HSE06 gives Rb2LiRhH6 (P-3m1) a calculated direct band gap of 4.74 eV.
an independent-particle absorption spectrum (r2SCAN, shifted to HSE06's gap) gives MgTi2Rh2Sn2 (I-42d) an independent-particle electronic dielectric constant of 19.98, a Δn(ω→0) in the IPA of 0.077, a zero-frequency IPA refractive index n(0) of 4.47, a spread of the absorption onset energy E_onset between polarisations of 0.08 eV and a calculated absorption onset offset E_onset − E_g of 0.28 eV.
r2SCAN gives ordered BaAuGe0.5Si0.5 (P-6m2, hexagonal) a ΔE_f of -0.69 eV/atom.
r2SCAN+rVV10 gives Cs2HgTe2 (Ibam) a V/N of 45.1 A^3/atom.
Boltzmann equation in PET-MAD, on a structure that the potential relaxed and DFT didn't gives KNaTa2S4 (P-3m1) (temperature: 300) a fractional contribution of the wave-like channel to κ_ph at room temperature from the BTE using a machine-learning potential (MLP) of 1 %, a fraction of the scattering of heat-carrying phonons arising from four-phonon (4ph) processes at room temperature in a Boltzmann transport calculation with a machine learning interatomic potential (MLIP) of 14 % and a phonon MFP at 50% of cumulative κ_L at room temperature from the Boltzmann transport equation with an MLIP of 54.6 nm.
HSE06 gives thallium indium selenide (Tl3In5Se8) (P422, tetragonal) a calculated bandgap of 0.85 eV.
r2SCAN+rVV10 gives hafnium tin sulfide (HfSn2S6) (P-31m, trigonal) a net magnetization of 0.00 μ_B/atom.
AMSET in r2SCAN with spin-orbit coupling gives ScHI2 (R3m, rhombohedral) (temperature: 300, carriers: holes, doping: 19) a p-type carrier mobility at room temperature computed with AMSET of 29 cm²/(V s), a p-type Seebeck coefficient S (10¹⁹ cm⁻³, 300 K, AMSET) of 317 uV/K and a (S²σ)_max for hole doping (AMSET, T = 300 K) of 9.8 μW/(cm K²).
r2SCAN predicts that scandium indium sulfide (ScInS2) (P6_3/mmc, hexagonal) has a smallest principal value of the conduction-band effective mass tensor of 0.48 mₑ, an effective electron mass m_n* in the direction of largest mass of 0.72 mₑ, an electron density-of-states effective mass of 0.85 mₑ, an energy separation to the next conduction band at the CBM of 0.60 eV, a smallest vertical gap to the next band up among states near the conduction band edge of 0.37 eV and a lowest hole effective mass in any crystal direction of 0.15 mₑ.
Boltzmann equation in r2SCAN gives lanthanum gold oxide (LaAuO3) (Pnma, orthorhombic) (temperature: 300) an average lattice thermal conductivity at room temperature from the Boltzmann transport equation with r2SCAN of 4.40 W m⁻¹ K⁻¹.
G₀W₀@r2SCAN (with r2SCAN's spin-orbit coupling added) predicts that potassium calcium iodide (KCaI3) (Cmcm, orthorhombic) has a calculated lowest direct G₀W₀ quasiparticle gap including SOC of 6.09 eV and a lowest direct bandgap relative to the fundamental bandgap (one-shot GW with spin-orbit interaction) of 0.14 eV.
HSE06 gives 6H hexagonal perovskite RbMgCl3 a calculated bandgap of 6.32 eV.
Boltzmann equation in PET-MAD, on a structure that the potential relaxed and DFT didn't gives LaNbO4 (C2/c) (temperature: 300) a directionally averaged lattice contribution to the thermal conductivity at room temperature (MLFF + BTE) of 3.19 W m⁻¹ K⁻¹, a BTE-calculated κ_latt in the direction of easiest heat flow at room temperature (ML interatomic potential) of 3.87 W m⁻¹ K⁻¹, a lattice contribution to the thermal conductivity at room temperature, minimized over direction (Boltzmann equation, ML interatomic potential) of 2.38 W m⁻¹ K⁻¹, a lattice thermal conductivity anisotropy ratio κ_max/κ_min at room temperature (BTE, machine-learned potential) of 1.63, a κ_L,avg (300 K, isotopically pure, BTE, MLIP) of 3.19 W m⁻¹ K⁻¹ and a mean ratio of phonon linewidth to phonon frequency at room temperature from the Boltzmann equation with MLIP force constants of 3.1 %.
HSE06 gives silver gold telluride (Ag3AuTe2) (I4_132, cubic) a calculated direct band gap of 0.59 eV. In the lab, it shows a band gap of 0.58 eV (cubic petzite, powder, 300 K, UV-Vis-NIR diffuse reflectance).
r2SCAN+rVV10 predicts that silver telluride (AgTe) (P2_1/c, monoclinic) has a calculated bandgap of 0.59 eV. In experiments on AgTe (orthorhombic, Pnma), the band gap is 0.73 eV.
PET-OMat, Reuss's bound at 300 K (on a structure that the potential relaxed and DFT didn't) predicts that neodymium rhenium boride (NdRe2B2) (Fddd, orthorhombic) has a MLFF Reuss bound on the bulk modulus at room temperature of 165 GPa.
r2SCAN+rVV10, from the optical spectrum predicts that potassium copper sulfide (KCu2S2) (P-3m1, trigonal) has a free-carrier plasma frequency ω_p of 2.62 eV.
HSE06 gives radium copper scandium oxide (Ra2CuScO4) (P4/mmm, tetragonal) a calculated direct band gap of 3.76 eV, a D_calc of 7.38 g cm⁻³ and an E_hull (compound itself excluded from the hull) of -55 meV per atom.
r2SCAN predicts that PtBeSi3 (Cm) has a net magnetization of 0.00 μ_B/atom.
HSE06 predicts that LiGaGe-type LiZnSb has a net magnetization of 0.00 μ_B/atom.
an independent-particle absorption spectrum (r2SCAN, shifted to HSE06's gap) gives BaS2 (I4/mcm) (gap: HSE06, wavelength: 589, thickness: 500) a calculated absorption onset offset E_onset − E_g of 0.51 eV, a RI at 589 nm of 2.32 and a birefringence at a wavelength of 589 nm of 0.195.
HSE06 gives BiCuSCl2 (Cmc21) a ΔE_f of -0.68 eV/atom.
HSE06 predicts that ZnGa2O4 (Pbam) has a calculated bandgap of 3.44 eV.
r2SCAN gives rubidium lutetium fluoride (RbLu2F7) (Cmmm, orthorhombic) a D_calc of 6.32 g cm⁻³, an E_hull (compound itself excluded from the hull) of 48 meV per atom and a cohesive energy (E_coh) of 5.66 eV/atom.